Computed values

According to DFT (PBEsol), Rb<sub>3</sub>CuI<sub>2</sub> (Immm) (biaxially strained by +1.5% in the (001) plane, cell otherwise fixed) has an E<sub>strain</sub> of 1.305 meV atom⁻¹ and a mean in-plane normal stress in the tension-positive convention of 0.316 GPa.

According to DFT (PBEsol), RbYSSe (R3m) (remark: without LO-TO splitting) has an ω<sub>max</sub>(Γ) of 252 cm-1.

According to HSE06 hybrid DFT, GeS<sub>2</sub> (I-42d) ((001) biaxial strain, ε = +3%) has a lowest Γ-point phonon frequency excluding acoustic modes (imaginary reported as negative) of 95.22 cm-1.

At the r2SCAN meta-GGA level, Sn2SiGe2 (R3m) (at 6 GPa) shows a unit-cell edge length a of 4.105 Å, a lattice constant c of 50.89 Å, a density of 5.510 g/cm3, an average distance from each atom to its closest neighbor of 2.476 Å, a shortest bond length from Sn to its first coordination sphere of 2.513 Å and a maximum distance from Sn to its first-shell neighbors of 2.727 Å.

According to DFT (PBEsol), Li<sub>2</sub>AlBS<sub>4</sub> (I-4) (remark: without LO-TO splitting) has an ω<sub>max</sub>(Γ) of 637 cm-1.

According to PET-OMat-S (machine-learned potential), TiTa<sub>2</sub>Mo<sub>6</sub> (P-31m) (remark: without LO-TO splitting) has an ω<sub>max</sub>(Γ) of 245 cm-1.

At the DFT-LDA level, Sr<sub>2</sub>CdO<sub>3</sub> (Immm) (fixed Ca<sub>2</sub>CdO<sub>3</sub> cell) shows a theoretical E<sub>g</sub> of 2.35 eV.

At the OFR2 level, SnGe5 (P3m1) (remark: doubtful: it includes the strain energy of another functional's geometry) shows a ΔE<sub>f</sub> of 0.04 eV/atom.

At the HSE06 hybrid DFT level, Ta2W2Nb (I4mm) shows a K<sub>0</sub> of 238 GPa.

According to r2SCAN meta-GGA, GaGeSb (P-3m1) has a ΔE<sub>f</sub> of -0.07 eV/atom.

At the LAK level, Au<sub>3</sub>LiZn<sub>2</sub> (P4/mmm) shows an electronic density of states near the Fermi level (within about 0.4 eV) of 0.242 states/eV per atom.

At the vdW-DF2 level, NaLiMgSe<sub>2</sub> (P3m1) shows a volume per atom of 24.0 A^3/atom.

According to HSE06 hybrid DFT, rock-salt LaO (biaxially strained by +3% in the (001) plane, cell otherwise fixed) has a theoretical E<sub>g</sub> of 0.00 eV. In experiments on unstrained LaO (NaCl type, Fm-3m), the band gap is 0 eV (metallic, no gap).

According to HSE06 hybrid DFT, TiAl3-type VPt<sub>3</sub> (+1.5% strain along the [110] axis, no transverse cell relaxation) has an electronic density of states near the Fermi level (within about 0.2 eV) of 0.606 states/eV per atom, a spin polarization near the Fermi level of 54.53 %, a largest local spin magnetic moment μ<sub>spin</sub> of 1.946 μ_B, an E<sub>strain</sub> of 4.095 meV atom⁻¹ and a uniaxial normal stress (compression negative) of 5.541 GPa. Measurements on unstrained VPt3 (phase not stated) find an ordered moment of 1 μB (for V, 1.7 K, atomically ordered).

At the GLLB-SC level, InAl<sub>2</sub>N<sub>3</sub> (I-4m2) shows a theoretical direct gap E<sub>g</sub>,dir of 3.110 eV.

At the r2SCAN meta-GGA level, BSi<sub>2</sub>As (I-42d) ((001) biaxial strain, ε = -0.75%) shows an E<sub>strain</sub> of 1.346 meV atom⁻¹ and a mean in-plane normal stress in the tension-positive convention of -1.804 GPa.

At the MACE-MPA-0 (machine-learned potential) level, In<sub>3</sub>GaP<sub>3</sub>Sb (R3m) shows a c<sub>44</sub> of 23.76 GPa, a Poisson's ratio (Hill) of 0.312, a calculated Vickers hardness (empirical relation) of 4.039 GPa, a polycrystalline longitudinal elastic wave velocity v<sub>l</sub> of 4.527 km s⁻¹, a transverse sound velocity v<sub>t</sub> of the polycrystalline aggregate of 2.367 km s⁻¹ and a θ<sub>D</sub> from elastic constants of 261.7 K.

At the HSE06 hybrid DFT level, Cd<sub>2</sub>GeSe<sub>4</sub> (I-42m) ((001) biaxial strain, ε = +1.6%) shows a theoretical direct gap E<sub>g</sub>,dir of 2.367 eV.

At the DFT-LDA level, Mo<sub>3</sub>S<sub>3</sub>Se<sub>2</sub>Te (Cm) ((001) biaxial strain, ε = -1.5%) shows a theoretical E<sub>g</sub> of 0.87 eV.

According to PBEsol+DMFT, Y2NiP (Amm2) has a largest long-lived d-shell local moment in the paramagnetic state of 0.052 μ_B, a maximum equal-time d-shell moment of 1.021 μ_B and a quasiparticle mass enhancement 1/Z of 1.075.

At the r2SCAN meta-GGA level, RbInGeBr<sub>6</sub> (P312) shows a lowest Γ-point phonon frequency excluding acoustic modes (imaginary reported as negative) of 15.98 cm-1, an average ε<sub>∞</sub> of 3.374 and a mean long-wavelength refractive index of 1.837.

At the HSE06 hybrid DFT level, B<sub>2</sub>PAs (Pmc2<sub>1</sub>) ((001) biaxial strain, ε = +1.2%) shows a theoretical direct gap E<sub>g</sub>,dir of 1.708 eV, an E<sub>strain</sub> of 4.889 meV atom⁻¹ and a mean in-plane normal stress in the tension-positive convention of 5.084 GPa.

According to r2SCAN meta-GGA, Y2GaSi2 (P4/mbm) has a bulk resistivity at room temperature of 32.0 μΩ cm.

According to DFT (PBEsol), K<sub>3</sub>MgCdBiO<sub>6</sub> (C2) has a volume per atom of 14.4 A^3/atom.

According to DFT (PBEsol), K<sub>2</sub>SnHfSe<sub>4</sub> (P2/m) has a K<sub>0</sub> of 38 GPa.

According to HISS+SOC, CaLa<sub>2</sub>SbN (P4/mmm) has a theoretical E<sub>g</sub> of 0.00 eV.

According to MACE-MPA-0 (machine-learned potential), PtNiAl<sub>2</sub> (Cm) has a volume per atom of 13.7 A^3/atom.

At the SevenNet-0 (machine-learned potential) level, In<sub>5</sub>NAs<sub>3</sub>Sb (R3m) (at a pressure of 0.5 GPa) (remark: without LO-TO splitting) shows an ω<sub>max</sub>(Γ) of 484 cm-1.

According to HISS+SOC, D022 TaAl<sub>3</sub> ((001) biaxial strain, ε = +1%) has a volume per atom of 15.8 A^3/atom. Measurements on unstrained TaAl3 (I4/mmm) find a volume of 15.75 Å³/atom (293 K, diffraction).

At the PET-OMAD-S (machine-learned potential) level, HfZrZn<sub>2</sub> (P4/mmm) shows a lowest Γ-point phonon frequency excluding acoustic modes (imaginary reported as negative) of 113.3 cm-1.

According to HSE12s, Mg<sub>2</sub>CdHg<sub>4</sub>Te<sub>7</sub> (R3m) has a theoretical direct gap E<sub>g</sub>,dir of 0.655 eV.

According to DFT (PBEsol), CaZrGe<sub>2</sub>O<sub>7</sub> (C2) has a frequency of the highest optical mode at Γ in the computed cell of 865.6 cm-1.